Simulation summary

CaSe (R3m)
functional: r2SCAN+rVV10 shifted to the HSE06 gap
refractive index at 589 nm (across c): 2.34
refractive index at 589 nm (along c): 2.44
experimental value: CaSe (B1, Fm-3m): refractive index = 2.274 (at 589 nm)

CsFe2SnBr8 (P1, #1)
functional: r2SCAN+U+rVV10 shifted to the HSE06 gap
refractive index at 589 nm (at 26° from c): 2.14
refractive index at 589 nm (at 52° from a): 2.21
refractive index at 589 nm (at 31° from b): 2.37

VF5 (Pnma)
functional: r2SCAN+rVV10 shifted to the HSE06 gap
refractive index at 589 nm (along a): 1.75
refractive index at 589 nm (along b): 1.83
refractive index at 589 nm (along c): 1.68

RaMnS2 (Cmcm)
functional: r2SCAN+rVV10 shifted to the HSE06 gap
refractive index at 589 nm (along a): 2.40
refractive index at 589 nm (along b): 2.42
refractive index at 589 nm (along c): 2.39

Li2CaCdSb2 (Pmc21)
functional: r2SCAN shifted to the HSE06 gap
refractive index at 589 nm (along a): 4.10
refractive index at 589 nm (along b): 4.31
refractive index at 589 nm (along c): 4.01

ordered Cs0.5Rb0.5RuS2 (Cm, #8)
functional: r2SCAN+rVV10 shifted to the HSE06 gap
refractive index at 589 nm (along a): 2.30
refractive index at 589 nm (perpendicular to the ab plane): 2.39
refractive index at 589 nm (along b): 3.93

WMo3Se4S4 (P-6m2)
functional: r2SCAN+rVV10 shifted to the HSE06 gap
refractive index at 589 nm (across c): 4.92
refractive index at 589 nm (along c): 3.37

TlInS2 (R-3m, #166)
functional: r2SCAN shifted to the HSE06 gap
refractive index at 589 nm (across c): 3.14
refractive index at 589 nm (along c): 3.76
experimental value: TlInS2 (C2/c): refractive index = 2.7 (at 700 nm, in the basal plane, 300 K, reflection and transmission), refractive index = 2.56 (in the basal plane, 300 K, Wemple-DiDomenico fit to the index from reflection and transmission)

YNb3Se6 (P6_3/mcm, #193)
functional: r2SCAN shifted to the HSE06 gap
refractive index at 589 nm (across c): 4.86
refractive index at 589 nm (along c): 3.48

RbNaAsH (P3m1, #156)
functional: r2SCAN+rVV10 shifted to the HSE06 gap
refractive index at 589 nm (across c): 2.58
refractive index at 589 nm (along c): 2.27

BiVO3 (P2_1/c, #14)
functional: r2SCAN+U shifted to the HSE06 gap
refractive index at 589 nm (nearly perpendicular to the ab plane): 2.53
refractive index at 589 nm (at 10° from a): 2.69
refractive index at 589 nm (along b): 2.72

SrMnOS (Pnma, #62)
functional: r2SCAN shifted to the HSE06 gap
refractive index at 589 nm (along a): 2.11
refractive index at 589 nm (along b): 2.24
refractive index at 589 nm (along c): 2.10

Ti2TaO6 (P4_2nm, #102)
functional: r2SCAN+U shifted to the HSE06 gap
refractive index at 589 nm (across c): 2.38
refractive index at 589 nm (along c): 3.02

orthorhombic CuGeO3 (Pmma)
functional: r2SCAN+rVV10 shifted to the HSE06 gap
refractive index at 589 nm (along a): 1.86
refractive index at 589 nm (along b): 2.04
refractive index at 589 nm (along c): 1.91

Tl3BiI4Br2 (C2, #5)
functional: r2SCAN+rVV10 shifted to the HSE06 gap
refractive index at 589 nm (at 25° from c): 2.50
refractive index at 589 nm (at 44° from a): 2.54
refractive index at 589 nm (along b): 2.61

AgCrZrS4 (Imma, #74)
functional: r2SCAN shifted to the HSE06 gap
refractive index at 589 nm (along a): 3.50
refractive index at 589 nm (along b): 3.64
refractive index at 589 nm (along c): 3.49